Compound, Space group, Case, Method, "Mean lattice thermal conductivity κ_L at 300 K (BTE, machine learning potential) [W/m-K]", Largest eigenvalue of the κ_l tensor at 300 K (MLIP + BTE) [W/m-K], "min. principal κ_L (300 K, BTE, MLIP) [W/m-K]", MLIP-based Boltzmann-transport lattice thermal conductivity anisotropy (highest/lowest direction) at 300 K, "Average isotopically pure lattice thermal conductivity at 300 K (BTE, machine-learning potential) [W/m-K]", MLIP-BTE average phonon linewidth normalized by frequency at 300 K [%], measured
SnS, Ama2, temperature: 300, "Boltzmann equation in PET-MAD, on a structure that the potential relaxed and DFT didn't", 2.05, 3.23, 0.67, 4.81, 2.07, 4.50, "SnS (Pnma): thermal conductivity 1.23 W/(m K) (polycrystal, 295 K, less the electrons' part, laser flash)"
Zn₂SbI, I4̄2d, temperature: 300, "Boltzmann equation in PET-MAD, on a structure that the potential relaxed and DFT didn't", 0.97, 0.98, 0.95, 1.03, 0.98, 5.80, -